{"formula": "cubic MnAl2", "sg": "Fm-3m, no. 225", "xc": "DFT-PBEsol", "elastic Debye temperature [K]": 377.5}
{"formula": "trigonal Ga2AlSb3", "sg": "P3m1, no. 156", "xc": "DFT-r2SCAN", "elastic Debye temperature [K]": 276.5}
{"formula": "orthorhombic CdCaAsI", "sg": "Pmm2, no. 25", "xc": "DFT-PBE", "elastic Debye temperature [K]": 113.4}
{"formula": "GeSi3O8", "sg": "P2/m", "case": "on the lattice of ZrSi3O8", "xc": "DFT-PBE", "elastic Debye temperature [K]": 876.5}
{"formula": "trigonal NbTaCN", "sg": "P3m1, no. 156", "xc": "DFT-PBEsol", "elastic Debye temperature [K]": 278.7}
{"formula": "In3PAsSb", "sg": "Imm2", "xc": "DFT (LDA)", "remark": "doubtful", "elastic Debye temperature [K]": 231.0}
{"formula": "trigonal LuYO3", "sg": "P3m1, no. 156", "xc": "DFT-PBEsol", "elastic Debye temperature [K]": 356.9}
{"formula": "monoclinic InCu2ScO4", "sg": "P2/m, no. 10", "xc": "DFT-PBE", "elastic Debye temperature [K]": 377.5}
{"formula": "orthorhombic AlGa3InP5", "sg": "Imm2, no. 44", "xc": "SevenNet-0 (machine-learned potential)", "elastic Debye temperature [K]": 329.3}
{"formula": "B2 FeCo", "sg": "Pm-3m, no. 221", "xc": "DFT-PBE", "elastic Debye temperature [K]": 494.4}
{"formula": "tetragonal Mg5Se4Te", "sg": "I-4m2, no. 119", "xc": "DFT-PBEsol", "elastic Debye temperature [K]": 225.7}
{"formula": "hexagonal YMg", "sg": "P-6m2, no. 187", "xc": "MEAM (force field)", "elastic Debye temperature [K]": 272.8}
{"formula": "tetragonal Zr2N2O", "sg": "I4/mmm, no. 139", "xc": "DFT-PBE", "elastic Debye temperature [K]": 392.8}
{"formula": "HfNbC2", "sg": "P4/mmm", "case": "on the lattice of TaNbC2", "xc": "DFT-PBE", "elastic Debye temperature [K]": 678.0}
{"formula": "orthorhombic AlGaInAs3", "sg": "Imm2, no. 44", "xc": "PET-OMat-S (machine-learned potential)", "elastic Debye temperature [K]": 295.2}
{"formula": "trigonal Cd2Be2Se3Te", "sg": "P3m1, no. 156", "xc": "DFT-PBEsol", "elastic Debye temperature [K]": 236.7}
{"formula": "cubic SnCr2V", "sg": "Fm-3m, no. 225", "xc": "DFT-r2SCAN", "remark": "doubtful", "elastic Debye temperature [K]": 461.3}
{"formula": "Ni", "sg": "Fm-3m", "xc": "DFT-PBE", "elastic Debye temperature [K]": 486.6, "experimental value": "Debye temperature = 450 K (face-centered cubic, calorimetric, low-temperature specific heat)"}
{"formula": "trigonal Al2InScN4", "sg": "P3m1, no. 156", "xc": "DFT-r2SCAN", "elastic Debye temperature [K]": 563.4}
{"formula": "monoclinic silicon", "sg": "C2/m, no. 12", "xc": "spline MEAM (force field)", "elastic Debye temperature [K]": 454.4, "experimental value": "Si (diamond, Fd-3m): Debye temperature = 640 K (300 K)"}
{"formula": "rock-salt indium(III) nitride", "xc": "DFT-PBEsol", "elastic Debye temperature [K]": 498.6, "experimental value": "InN (P63mc): Debye temperature = 660 K (calorimetric, fit over narrow temperature range, heat capacity Debye fit)"}
{"formula": "cubic perovskite strontium manganite", "xc": "r2SCAN+rVV10", "elastic Debye temperature [K]": 701.2}
{"formula": "Ga3AlN4", "sg": "Pm", "xc": "SevenNet-l3i5 (machine-learned potential)", "elastic Debye temperature [K]": 634.4}
{"formula": "chalcopyrite LiInS2", "sg": "I-42d", "xc": "DFT-PBE", "elastic Debye temperature [K]": 263.2}